GFN1-xTB (tight binding) gives wurtzite CuI (space group #186) a volume of 29.7 Å³/atom. As measured, it has a volume of 28.51 Å³/atom (diffraction).
DFT (PBEsol) predicts that Al₃NSb₂ (space group #119) has a volume of 20.8 Å³/atom.
PET-OMAD-S (machine-learned potential) gives A15 Ta₃Sn a volume of 18.1 Å³/atom. Measurements on Ta3Sn (Pm-3n) find a volume of 18.36 Å³/atom (diffraction).
r2SCAN meta-GGA predicts that ordered Cd₀.₅Hg₀.₅S (space group #156) (at 2 GPa) has a volume of 25.0 Å³/atom.
PET-OMat-S (machine-learned potential) predicts that 211 MAX phase Nb₂AlC has a volume of 14.8 Å³/atom.
r2SCAN meta-GGA predicts that RbN3 (space group P4/mmm) (+1.5% biaxial strain in the (100) plane) has a volume of 19.9 Å³/atom.
r2SCAN meta-GGA gives TiCuAl₂ (space group #187) a volume of 14.8 Å³/atom.
DFT (PBEsol) predicts that Ta2TiC3 (space group Immm) has a volume of 10.6 Å³/atom.
optB88-vdW predicts that C (space group #166) (at 4 GPa) has a volume of 8.5 Å³/atom. Experimentally, C (Fd-3m) at ambient pressure has a volume of 5.67 Å³/atom (293 K, diffraction).
rSCAN predicts that CsAu (space group #221) (+0.5% biaxial strain in the (001) plane) has a volume of 39.6 Å³/atom. Experimentally, unstrained CsAu (Pm-3m) has a volume of 38.71 Å³/atom (diffraction).
DFT (PBEsol) predicts that α-Zr₂N₂S (+1.5% biaxial strain in the (0001) plane) has a volume of 14.5 Å³/atom. When unstrained Zr2N2S (P-3m1) is measured, the volume is 14.43 Å³/atom (diffraction).
r2SCAN meta-GGA predicts that L12-ordered Au₃Cu has a volume of 16.1 Å³/atom. In the lab, Au3Cu (Pm-3m) shows a volume of 15.76 Å³/atom (diffraction).
PBE+D3 gives zinc-blende ZnO (+1.5% biaxial strain in the (111) plane) a volume of 12.5 Å³/atom. Experimentally, unstrained ZnO (P63mc) has a volume of 11.90 Å³/atom (298 K, diffraction).
DFT (PBEsol) predicts that MgSO₄ (space group #82) has a volume of 17.3 Å³/atom. Experimentally, MgSO4 (Pnma) has a volume of 11.35 Å³/atom (293 K, diffraction).
r2SCAN meta-GGA gives half-Heusler ZrCoAs a volume of 16.3 Å³/atom.
MS2 gives cristobalite-type BAsO₄ (at 3 GPa) a volume of 10.9 Å³/atom. Experimentally, BAsO4 (I-4) at ambient pressure has a volume of 11.26 Å³/atom (diffraction).
LDA+SOC predicts that antifluorite Li₂Se has a volume of 16.9 Å³/atom. When it is measured, the volume is 18.05 Å³/atom (diffraction).
DFT (PBE) gives NaCl-type SrS (at 8 GPa) a volume of 24.6 Å³/atom. In the lab, SrS (Fm-3m) at ambient pressure shows a volume of 27.14 Å³/atom (diffraction).
DFT (PBE) gives rutile MgF2 (space group P42/mnm) a volume of 11.3 Å³/atom. Experiment gives it a volume of 10.87 Å³/atom (diffraction).
MACE-MPA-0 (machine-learned potential) gives Au (space group #225) (-1.5% biaxial strain in the (110) plane) a volume of 18.0 Å³/atom. Experimentally, unstrained Au (Fm-3m) has a volume of 16.88 Å³/atom (293 K, diffraction).
EAM (force field) gives AlNi (space group #166) (remark: doubtful: it relaxed to a cell whose proportions differ from the given one's by over 8%) a volume of 13.8 Å³/atom. Experimentally, AlNi (Pm-3m) has a volume of 11.96 Å³/atom (diffraction).
RPBE predicts that ZrTa2C3 (space group I4/mmm) has a volume of 11.9 Å³/atom.
DFT (PBEsol) predicts that ordered PbTe₀.₇₅S₀.₂₅ (space group #221) has a volume of 31.6 Å³/atom.
PET-OMat-S (machine-learned potential) predicts that AlB2-type VB2 (space group P6/mmm) has a volume of 7.9 Å³/atom. Experiment gives VB2 (P6/mmm) a volume of 7.82 Å³/atom (diffraction).
DFT (PBE) predicts that B2NP (space group P3m1) has a volume of 8.9 Å³/atom.
r2SCAN meta-GGA gives K (space group Im-3m) (-2% uniaxial strain along [110]) a volume of 77.0 Å³/atom. Experimentally, unstrained K (Im-3m) has a volume of 72.23 Å³/atom (78 K, diffraction).
DFT (PBE) predicts that KMgP (space group #129) has a volume of 25.3 Å³/atom.
r2SCAN meta-GGA predicts that fcc Cu (+0.8% biaxial strain in the (001) plane) has a volume of 11.5 Å³/atom. When unstrained Cu (Fm-3m) is measured, the volume is 11.81 Å³/atom (diffraction).
DFT (PBEsol) predicts that zinc-blende AlAs (space group #216) (-0.8% uniaxial strain along [001]) has a volume of 22.9 Å³/atom. Measurements on unstrained AlAs (F-43m) find a volume of 22.67 Å³/atom (diffraction).
PET-OMat-S (machine-learned potential) gives Hf₂ZrCN₂ (space group #164) a volume of 12.1 Å³/atom.
SevenNet-0 (machine-learned potential) predicts that YAuSn (space group #186) has a volume of 24.1 Å³/atom. When it is measured, the volume is 22.87 Å³/atom (diffraction).
SevenNet-0 (machine-learned potential) predicts that TiNi2Zr (space group Fm-3m) has a volume of 15.2 Å³/atom.